DFT results

Task: estimate the DFT-LDA result for the GeSiO4 (100) surface [No. 113] (6.5 Å slab).
Answer: CBM depth below vacuum 5.9 eV

In experiments on the (110) surface of GaSb (F-43m), the electron affinity is 4.06 eV (single crystal, (110) face, photoelectric threshold minus gap).
Q: What does LAK give for the zinc blende GaSb (110) surface [No. 216] (4.3 Å slab)?
A: The CBM depth below vacuum is 3.8 eV.

Task: estimate the r2SCAN+D3(BJ) result for a nanosheet of Sn2GeS2Se4 [No. 8] (2-layer stack) (remark: doubtful).
Answer: CBM depth below vacuum 5.4 eV

Q: What does DFT (PBEsol) give for the Ga4AlAs5 (100) surface [No. 82] (18.0 Å slab)?
A: The CBM depth below vacuum is 4.0 eV.

Q: What does rev-vdW-DF2 give for the t-LaNbO4 (001) surface (8.8 Å slab)?
A: The CBM depth below vacuum is 3.2 eV.

Q: What does DFT (PBEsol) give for the (100) surface of BAlN2 [Pmn21] (12.7 Å film)?
A: The CBM depth below vacuum is 2.2 eV.

Q: What does r2SCAN meta-GGA give for the (010) surface of ZrTiS4 [P21/m] (7.3 Å film)?
A: The CBM depth below vacuum is 5.1 eV.

Experiment gives the (110) surface of GaAs (F-43m) an electron affinity of 4.07 eV (single crystal, (110) face, photoelectric threshold minus gap).
Task: estimate the r2SCAN meta-GGA result for the zinc blende GaAs (110) surface (12.2 Å slab).
Answer: CBM depth below vacuum 3.9 eV

In experiments on ZrO2 (phase not stated), the electron affinity is 2.5 eV.
Task: estimate the DFT (PBEsol) result for the m-ZrO2 (001) surface (10.6 Å slab).
Answer: CBM depth below vacuum 3.3 eV

Q: What does r2SCAN meta-GGA give for the NaYS2 (11-20) surface [No. 166] (7.9 Å slab)?
A: The CBM depth below vacuum is 2.4 eV.

Q: What does PBE0@PBE give for the Al3PAs2 (11-20) surface [No. 156] (4.0 Å slab)?
A: The CBM depth below vacuum is 3.1 eV.

Task: estimate the r2SCAN+D3(BJ) result for a nanosheet of HfZrS2Se2 [No. 8] (2-layer stack) (remark: doubtful).
Answer: CBM depth below vacuum 5.2 eV

Task: estimate the DFT (PBEsol) result for a nanosheet of Ge4H (H → Br in the outermost H layer).
Answer: CBM depth below vacuum 5.3 eV

When CuInSe2 (I-42d) is measured, the electron affinity is 4.58 eV.
Q: What does DFT (PBEsol) give for the chalcopyrite CuInSe2 (110) surface (6.2 Å slab)?
A: The CBM depth below vacuum is 4.4 eV.

Task: estimate the DFT (PBEsol) result for the (010) surface of Sn2Ge3Se2Te3 [Cm] (6.3 Å film).
Answer: CBM depth below vacuum 4.3 eV

Measurements on In2O3 (Ia-3) find an electron affinity of 4.5 eV.
Q: What does RPBE give for the corundum-type In2O3 (0001) surface [No. 167] (7.4 Å slab)?
A: The CBM depth below vacuum is 4.9 eV.

Task: estimate the r2SCAN meta-GGA result for the cubic CsO4Cl (001) surface [No. 216] (8.1 Å slab).
Answer: CBM depth below vacuum 1.1 eV

Q: What does DFT (PBE) give for the Cd3S2Se (11-20) surface [No. 156] (4.3 Å slab)?
A: The CBM depth below vacuum is 3.9 eV.

Q: What does PBE+D3(BJ) give for a sheet of BiSbGa2Te6 [Pm] (2 layers) (remark: doubtful)?
A: The CBM depth below vacuum is 4.5 eV.

When InSe (layered, R3m) is measured, the electron affinity is 4.45 eV (few layers).
Task: estimate the PBE+D3(BJ) result for a nanosheet of InSe [No. 160] (2-layer stack).
Answer: CBM depth below vacuum 4.6 eV

Experiment gives PbTe (Fm-3m) an electron affinity of 4.6 eV (photoemission).
Task: estimate the HSE06 hybrid DFT result for the rock salt PbTe (110) surface [No. 225] (9.2 Å slab).
Answer: CBM depth below vacuum 3.7 eV

Task: estimate the DFT (PBEsol) result for the CdHfAs2O8 (100) surface [No. 119] (10.3 Å slab).
Answer: CBM depth below vacuum 5.0 eV

Q: What does WC give for the In2CO (11-20) surface [No. 160] (7.4 Å slab)?
A: The CBM depth below vacuum is 4.6 eV.

Q: What does r2SCAN+rVV10 give for a nanosheet of ZrSnS4 [No. 10] (3-layer stack)?
A: The CBM depth below vacuum is 6.4 eV.